Simulation summary

1. Ni2In3 in P-3m1: DFT-PBE ρ 8.40 g cm⁻³, E_hull (compound itself excluded from the hull) 0 meV atom⁻¹, cohesive energy (E_coh) 3.45 eV/atom, N(EF) 0.36 per eV per atom
2. titanium palladium arsenide Ti6Pd5As6 in Amm2: DFT (r2SCAN) formation energy from the elements -0.80 eV/atom
3. Rb3LaCl6 in Fm-3m: DFT (r2SCAN) atomic volume 40.0 Å3/atom
4. K2CrCl4 in C2/m: r²SCAN+rVV10 magnetic moment 0.00 μB per atom
5. chromium oxide Cr3O8 in P-1, element: Li: r²SCAN+U calculated electronic band gap with the voids filled by Li atoms 1.91 eV
6. Ir-Be compound IrBe2 in P63/mmc: DFT-PBE atomic volume 9.9 Å3/atom
7. Tl2Hg3Se3S in P-1: r²SCAN+rVV10 atomic volume 27.2 Å3/atom
8. KBaBiSnTe5 in Cmc21: r²SCAN+rVV10 G 11.9 GPa, E-modulus 30.7 GPa
9. ZrSiSe in P4/nmm: DFT (r2SCAN) atomic volume 18.8 Å3/atom [experiment: volume = 18.30 Å³/atom (diffraction)]
10. lithium manganese oxide Li5Mn3O8 in C2/m: r²SCAN+U formation energy from the elements -2.15 eV/atom
11. calcium ruthenium germanide CaRuGe in P213: the learned potential PET-MAD, at its own relaxed structure and not DFT's average atomic volume calculated with a machine-learning force field (MLFF) 22.08 Å3/atom, E_f (MLIP) -0.338 eV/atom, energy relative to competing phases (MLIP) 213 meV atom⁻¹
12. lithium cobalt ruthenium oxide Li13Co6RuO20 in P1: r²SCAN+U ρ 4.44 g cm⁻³, E_hull (compound itself excluded from the hull) 20 meV atom⁻¹
13. lithium tin sulfide Li4SnS4 in P42/nmc: TASK calculated TASK band gap indirectness (E_dir − Eg) 0.00 eV
14. barium calcium iridium hydride BaCaIrH5 in P4/nmm: hybrid DFT (HSE06) calculated direct gap Eg^dir 1.22 eV
15. HgSeS2 in P-421m: hybrid DFT (HSE06) calculated band gap 1.60 eV
16. BaErFe4O7 in C2: r²SCAN+U (remark: 4f moments left out) magnetic moment 0.00 μB per atom
17. Mn3Se2S in Cmcm, transition: Néel: r²SCAN linear response, mean field mean-field Néel temperature T_N from linear-response theory 657 K
18. CoZnAl2 in P4/mmm: DFT (r2SCAN) atomic volume 13.3 Å3/atom
19. Li-Pd compound Li3Pd in Fm-3m, compare: elements: RPBE V0 (RPBE) 15.43 Å3/atom, energy of formation E_f at the RPBE level -0.304 eV/atom [experiment: volume = 14.80 Å³/atom (diffraction)]
20. TaO2F in P21/c: r²SCAN+rVV10 atomic volume 12.2 Å3/atom
21. Ba2CrOsO6 in R-3m: DFT (r2SCAN) largest atom-resolved magnetic moment 2.23 μB, saturation magnetic polarisation Js 0.00 T, magnetic energy difference ΔE = E_other − EFM (lowest-energy other order) -273 meV per magnetic atom
22. RbV2HSe2 in P4/mmm: hybrid DFT (HSE06) formation energy from the elements -1.21 eV/atom
23. CsCl-type LaZn in Pm-3m: DFT (r2SCAN) atomic volume 26.4 Å3/atom [experiment: volume = 26.37 Å³/atom (diffraction)]
24. Re-Ir compound ReIr3 in Pm-3m: DFT-PBE atomic volume 14.5 Å3/atom